Simulation summary

When intermetallic TiMo₂ (space group #69) is calculated with DFT (PBE), the volume is 15.9 Å³/atom.

When Zn₃SSeTe (space group #156) ((0001) plane strained biaxially by -0.5%) is calculated with DFT (PBEsol), the volume is 23.0 Å³/atom.

We ran MACE-MPA-0 (machine-learned potential) on ScZnAlO4 (space group R3m) (+1% biaxial strain in the (0001) plane) and found that its volume is 11.3 Å³/atom.

We ran PET-OMat-S (machine-learned potential) on ordered Ge₀.₂Si₀.₈C (space group #160) and found that its volume is 10.8 Å³/atom.

We ran PET-OMat-S (machine-learned potential) on FeGeSi (space group #46) and found that its volume is 13.5 Å³/atom.

When intermetallic TiNbRu₄Al₂ (space group #123) ((001) plane strained biaxially by -1%) is calculated with DFT (PBEsol), the volume is 13.8 Å³/atom.

We ran rSCAN on breithauptite (NiSb) ((0001) plane strained biaxially by +2%) and found that its volume is 17.5 Å³/atom. In the lab, unstrained NiSb (P63/mmc) shows a volume of 17.22 Å³/atom (diffraction).

We ran EAM (force field) on intermetallic Cu₅Pt₃Ni₂ (space group #10) (remark: doubtful: it relaxed to a cell whose proportions differ from the given one's by over 8%) and found that its volume is 12.0 Å³/atom.

We ran DFT (PBEsol) on CsNaSe (cesium sodium selenide) (space group #129) and found that its volume is 32.6 Å³/atom. In the lab, it shows a volume of 33.56 Å³/atom (diffraction).

We ran DFT (PBE) on HoTb₂Ni₇B₂ (holmium terbium nickel boride) (space group #194) and found that its volume is 13.3 Å³/atom.

When Ga₄N₃P (space group #215) is calculated with r2SCAN meta-GGA, the volume is 13.4 Å³/atom.

When In₂GaAs₂Sb (space group #156) is calculated with DFT-LDA, the volume is 27.7 Å³/atom.